DFT results

| Crystal | Symmetry | Functional | Average volume per atom [Å3/atom] | experimental value |
|---|---|---|---|---|
| Ba3Al2Si2 | No. 71 | PBEsol | 30.2 | volume 29.86 Å³/atom (diffraction) |
| YScNi | No. 189 | r2SCAN | 21.2 | - |
| Ca3Ni7Be2 | No. 166 | r2SCAN | 13.7 | - |
| Lu2Ni2O7 | No. 227 | r2SCAN | 10.3 | - |
| Mg2SiS4 | No. 227 | r2SCAN+rVV10 | 18.6 | - |
| BaCo2GeSi | I4mm | r2SCAN | 19.1 | - |
| CsSb2F7 | C2/c | r2SCAN | 18.3 | volume 18.58 Å³/atom (diffraction) |
| Pt2SnSb | No. 187 | PBEsol | 20.3 | - |
| Li2PbO3 | C2/m | r2SCAN+rVV10 | 10.7 | - |
| ThAgAsO | No. 129 | HSE06+D3 | 17.4 | - |
| CaMg2Cl6 | No. 162 | r2SCAN+rVV10 | 24.0 | - |
| Li8HgCd3Cl16 | No. 12 | r2SCAN+rVV10 | 22.2 | - |
| KZr2S2 | No. 164 | r2SCAN | 22.9 | - |
| Hf5Hg3C4 | No. 164 | r2SCAN+rVV10 | 15.5 | - |
| CaHfPd2 | No. 123 | r2SCAN | 20.2 | - |
| ScAlCO | No. 166 | HSE06 | 11.6 | volume 11.55 Å³/atom (293 K, diffraction) |